Calculated properties

Calculations on Hg2MgZn3Se6 (Cc) with PBEsol yield an electron effective mass m* of 0.06 m_e.

With PBE, we obtain for monoclinic NiPt (P2, #3) a volume per atom of 13.5 Å³ per atom.

With PBE+D3(BJ), we obtain for orthorhombic HAlO2 (Pnnm, #58) an energy relative to the Pnma phase of 27.40 meV atom⁻¹.

Calculations on WMoSe6 (Cmmm) with HSE06 yield a computed bandgap of 0.00 eV.

Calculations on trigonal Ti2S3Se (P3m1, #156) (at the lattice parameters of Sn2S3Se) with rev-vdW-DF2 yield an average distance from each atom to its closest neighbor of 2.517 angstrom and a ⟨dNN⟩ (Ti site, 6-fold coordination) of 2.531 angstrom.

Calculations on orthorhombic AgCuAs2S2 (Pmn21, #31) (biaxially strained by +0.5% in the (001) plane) with PBE yield a computed bandgap of 0.00 eV.

With SevenNet-l3i5 (machine-learned potential), we obtain for a 2D sheet of Y2C2IBr (-1.5% in-plane uniaxial strain perpendicular to the shortest lattice vector) a strain energy of 0.651 meV atom⁻¹ and a uniaxial membrane stress (negative in compression) of -0.604 N/m.

As measured, CdTe (P63mc) has a band gap of 1.47 eV (film, UV-Vis absorption). Calculations on wurtzite CdTe (P63mc) (-2% biaxial strain in the (0001) plane) with HSE06@PBE yield a computed bandgap of 1.28 eV.

Calculations on Ga3AlO6 (Cm) with PBEsol yield a directional harmonic mean hole mass ⟨1/mh*⟩⁻¹ of 2.961 m_e.

Calculations on monoclinic AlNbO4 (uniaxial [100] strain of +1.2%) with revPBE yield a volume per atom of 12.3 Å³ per atom.

Calculations on rhombohedral RbLi6BiO6 (R-3m, #166) with PBE0@PBE yield a computed bandgap of 3.69 eV.

Experiment gives unstrained Si2N2O (Cmc21) a volume of 11.76 Å³/atom (diffraction). With PET-OMat-S (machine-learned potential), we obtain for sinoite (Si2N2O) (biaxially strained by -1.5% in the (010) plane) a volume per atom of 11.9 Å³ per atom.

With PBE, we obtain for monoclinic ScAlO3 (C2/m, #12) (remark: doubtful) a directional harmonic mean hole mass ⟨1/mh*⟩⁻¹ of 2.286 m_e.

Calculations on Sr2ScTaO6 (Amm2) with PBE (remark: doubtful: it includes the strain energy of another functional's geometry) yield an E_form of -3.19 eV per atom.

Calculations on tetragonal Cs2InBiBrCl5 (I4mm, #107) (uniaxial [001] strain of -0.75%) with PBE yield a directional harmonic mean hole mass ⟨1/mh*⟩⁻¹ of 0.176 m_e, a strain energy of 0.245 meV atom⁻¹ and an applied uniaxial stress (σ > 0 for tension) of -0.207 GPa.

Calculations on trigonal NbVN2 (P3m1, #156) (uniaxial [1-100] strain of -1%) with PBE yield an average vF of 2.607 10⁵ m/s, a strain energy of 0.419 meV atom⁻¹ and an applied uniaxial stress (σ > 0 for tension) of -1.058 GPa.